MACE-MPA-0 (machine-learned potential) predicts that HfOs4Zn2Ge (hafnium osmium zinc germanide) (P4/mmm) has a volume per atom of 15 Å³ per atom.
GGA-PBEsol gives Ge2Si3C2 (R3m) (at 1.5 GPa) a volume per atom of 15 Å³ per atom.
GGA-PBEsol predicts that tetragonal SnSrO3 has a lowest photon energy hν with α ≥ 10 μm⁻¹ of 3.441 eV, an optical reflectivity at a wavelength of 589 nm of 14.62 %, a 589 nm refractive index of 2.238, a k (589 nm) of 0.001, a 193 nm refractive index of 2.487 and a k (193 nm) of 0.709.
TASK gives intermetallic UPb2 (Cmmm) a net spin moment of 1.0 μB per atom.
r²SCAN gives Al8N2P4SbAs (Fmm2) a volume per atom of 18 Å³ per atom.
TM gives Ba2OsP2 (barium osmium phosphide) (I4/mmm) (at 2 GPa) a net spin moment of 0.0 μB per atom.
GGA-PBEsol predicts that Zn2HgMgTeSe3 (Cm) (Cm configuration, 50% heteroatomic pairs) has a total energy minus that of the Cm configuration in which 67% of pairs are unlike of -6.001 meV atom⁻¹.
GFN1-xTB (tight binding) predicts that Ti6C3N2 (C2/m) ((010)-plane biaxial strain: -1%) has an elastic strain energy of 2.159 meV atom⁻¹ and a half-trace of the in-plane stress tensor (compression negative) of -3.917 GPa.
GGA-PBEsol gives Ta6CrOsRu4 (Immm) (at 6 GPa) a volume per atom of 15 Å³ per atom.
BEEF-vdW gives Co2FeSi (Fm-3m) a net spin moment of 1.4 μB per atom. In experiments on Co2FeSi (Fm-3m), the saturation moment per atom is 1.492 μB (L2_1 Heusler, 5 K, SQUID magnetometry).
LDA (VWN) gives intermetallic V3Al (Pm-3n) (+1.5% biaxial (001) strain at constant perpendicular cell length) a computed energy band gap of 0.0 eV. As measured, unstrained V3Al (A15, Pm-3n) has a band gap of 0 eV (a metal, no gap).
r2SCAN+rVV10 gives La3Te4 (R-3m) a volume per atom of 38 Å³ per atom. Experimentally, La3Te4 (I-43d) has a volume of 31.88 Å³/atom (diffraction).
GGA-PBEsol gives AlGa2N2P (P3m1) (at 5 GPa) a volume per atom of 13 Å³ per atom.
GGA-PBEsol gives Fe2Pt3Ni2 (Cm) a volume per atom of 13 Å³ per atom.
Hartree-Fock predicts that CaSe2 (calcium selenide) (C2/c) has a volume per atom of 30 Å³ per atom.
r²SCAN predicts that Pd5Ag2As (I4/mmm) has an E_form of -0.1 eV per atom.
HSE06 gives ZrW4Se10 (zirconium tungsten selenide) (P-3m1) (in the unit cell of ZrTi4Se10) an electronic density of states near the Fermi level (within about 0.4 eV) of 0.305 states/eV per atom.
SCAN predicts that La2W2C3 (lanthanum tungsten carbide) (C2/m) has an electronic density of states near the Fermi level (within about 0.2 eV) of 0.350 states/eV per atom.
HSE06 gives scheelite-type MoBaO4 (I41/a) (uniaxially strained by +3% along [100], zero transverse strain) a computed direct band gap of 5.664 eV, an elastic strain energy of 3.671 meV atom⁻¹ and a uniaxial stress (tension positive) of 2.594 GPa. In the lab, unstrained MoBaO4 (scheelite, I41/a) shows an optical gap of 4.5 eV (powder, ball-milled 5 h at 500 rpm, crystallite size 24 nm, UV-Vis absorption).
GGA-PBEsol predicts that HfCo4Ge6 (I-42m) has an E_form of -0.4 eV per atom.
GGA-PBEsol gives alpha-NiS (P63/mmc) (-2.25% biaxial strain in the (0001) plane, other dimensions held) (remark: doubtful) a mean magnitude of the group velocity on the Fermi surface of 3.712 10⁵ m/s.
SCAN+rVV10 gives Sr2NiH4 (strontium nickel hydride) (I4/mmm) a volume per atom of 14 Å³ per atom.
PET-MAD-S 1.6 (machine-learned potential) predicts that Ti2Nb2C3 (titanium niobium carbide) (C2/m) has a GH of 138.8 GPa, a polycrystalline Young's modulus (Hill) of 333.4 GPa, a ν_VRH of 0.201, a polycrystalline longitudinal sound velocity of 7.684 km s⁻¹, an isotropic aggregate VS of 4.700 km s⁻¹ and an elastic-constant Debye temperature TD of 675.0 K.
DD-PBE0 predicts that C3H7PO2 (P-1) (at 2 GPa) has a computed direct band gap of 7.160 eV.